First-principles data

gaseous Ti(iPr)Cl3⁻, doublet, anion of: trichloro(isopropyl)titanium / ωB97X-D3(BJ) / distance between the central Ti atom and a coordinating C atom 2.092 Å / distance from the Ti centre to the nearest ligand Cl atom 2.303 Å / longest Ti(center)–Cl(ligand) distance 2.315 Å / θ_min(C–Ti–Cl) 99 ° / maximum C-Ti-Cl angle 107 ° / θ_min(Cl–Ti–Cl) 109 °
GeBrI2 + Br⁻ channel of DEA to gaseous GeBr2I2 / ωB97M-V//ωB97X-D3(BJ) (remark: not checked against measurements) / thermochemical reaction threshold ΔE(0 K) -0.35 eV
gaseous TaCl4(OiPr), name: tetrachloro(isopropoxo)tantalum / binary-encounter-Bethe (BEB) theory on Hartree-Fock orbitals with an ωB97M-V threshold (remark: not checked against measurements; Hartree-Fock's electronic state may differ from DFT's) / electron-impact total ionization cross section (TICS) at 12 eV 0.151 Å² / electron-impact total ionization cross section (TICS) at 15 eV 1.92 Å² / electron-impact total ionization cross section (TICS) at 20 eV 7.47 Å² / electron-impact total ionization cross section (TICS) at 30 eV 15.5 Å² / electron-impact total ionization cross section (TICS) at 50 eV 22.4 Å² / electron-impact total ionization cross section (TICS) at 70 eV 24.0 Å²
the reaction CH3C(CH3)CHC(CH3)CH3* → Hdmpd* + H* on Ru(10-11), Hdmpd: 2,4-dimethyl-1,3-pentadiene / r2SCAN+rVV10//rev-vdW-DF2 (remark: the same calculation in rev-vdW-DF2 missed its lab check) / activation energy from the adsorbed reactant 0.22 eV
wurtzite AlN with La on 16.7% of the cation sites, with the dopants filling whole columns along c, stress-free, Al40La8N48 cell, uniform polarization reversal through the layered hexagonal structure / DFT-PBEsol (remark: not checked against measurements) / ferroelectric switching energy barrier 293.6 meV per formula unit / end-point energy difference of the switching path (final minus initial) at fixed dopant arrangement -0.2 meV per formula unit / spontaneous polarization P_s (half the switched charge along c) 120.0 μC/cm²
gaseous AlH3(SMe2)⁺, doublet, cation of: (dimethyl sulfide)trihydridoaluminium / ωB97X-D3(BJ) / charge on the Al atom from Hirshfeld population analysis (HPA) 0.53 e / minimum Hirshfeld atomic charge among terminal H atoms on the central Al -0.10 e / highest Hirshfeld charge on a terminal H atom bonded to the central Al 0.01 e / Hirshfeld charge on the dimethyl sulfide ligand 0.57 e / Hirshfeld spin on Al 0.33 / lowest Hirshfeld spin population among terminal H ligands on the Al center 0.00
freestanding ZrO2 membrane with (100) faces and 6 cation layers, derived from the monoclinic P21/c polymorph, uncapped, biaxial strain: +1.5% / HSE06 on r2SCAN+rVV10 geometries (remark: this method missed its lab check; the k-mesh can miss a band edge) / ionisation energy from the bulk band edge (mean of both faces) 8.58 eV
the gas-phase dissociative ionization e⁻ + Hf(EtCp)(NMe2) → Hf(NMe2) + EtCp⁺ + 2 e⁻ / r2SCAN-D4//ωB97X-D3(BJ) (remark: not checked against measurements; a ground state's spin is unsure) / thermochemical reaction threshold ΔE(0 K) 11.86 eV
hcp metallic lead / DFT-PBEsol / a 3.467 Å / lattice parameter c 5.739 Å; vs lab value: a = 3.48, c = 5.59 Å (diffraction)
transfer of one oxygen atom from adsorbed MoO2Br to the Mo/N-terminated β-Mo2N(001) surface to leave adsorbed MoOBr / RPBE//rev-vdW-DF2 / activation energy from the adsorbed reactant 1.01 eV
amorphous InGaZnO4, Ga atom (neighbours O at 1.83, 1.83 and 1.88 Å; H at 1.55 Å; nearest metal Zn at 2.90 Å; 1.55 Å from the defect) at an O vacancy holding one H (charge -1; as H on metal; the missing O was bonded to 1 In, 1 Ga and 2 Zn; nearest metals Ga at 2.0 Å, In at 2.1 Å, Zn at 2.3 Å, Zn at 2.4 Å and In at 3.6 Å) / LAK ΔSCF on r2SCAN geometries (remark: not checked against measurements; a learned potential made the glass; it may ionize in a larger cell; metals trap two of the electrons, and in HSE06 such forms are almost never as stable as charge +1; without the cell's charged background, about 0.2 eV higher per unit of positive charge) / ΔE_B(Ga 2p) with respect to the pristine-film Ga average -0.14 eV
monoclinic Pt5P2 (C2/c, #15), crystal structure from r²SCAN, cell edges b, c, a in order of increasing length / LAK + Boltzmann transport with a constant relaxation time (remark: the same calculation in r2SCAN missed its lab check on Hall coefficients for a constant mean free path; a component's sign depends on the scattering that is assumed) / ordinary R_H at 295 K (low-field limit, directional average, negative if electron-like) 1.63 ×10⁻¹⁰ m³/C